Comparing methods with experiment: bulk modulus

### hcp Hf
| source | value | notes |
|---|---|---|
| r2SCAN | 111 GPa | calculated |
| LDA | 120 GPa | calculated |
| HSE06 | 111 GPa | calculated |
| measured | 108.9 GPa | 298 K |
| measured | 108.5 GPa | polycrystal average from elastic constants |

### MgSiO3 (Pbca)
| source | value | notes |
|---|---|---|
| r2SCAN | 109 GPa | calculated |
| measured | 108 GPa | enstatite, 298 K, adiabatic |

### alpha-Sr3(PO4)2 (R-3m)
| source | value | notes |
|---|---|---|
| PBE | 81 GPa | calculated |
| HSE06 | 89.1 GPa | calculated |
| r2SCAN | 96 GPa | calculated |
| measured | 89.5 GPa | powder, room-temperature synchrotron XRD in multianvil press to 20 GPa |

### Cs2CoCl4 (Pnma)
| source | value | notes |
|---|---|---|
| r2SCAN+U+rVV10 | 16.3 GPa | calculated |
| measured | 17 GPa | - |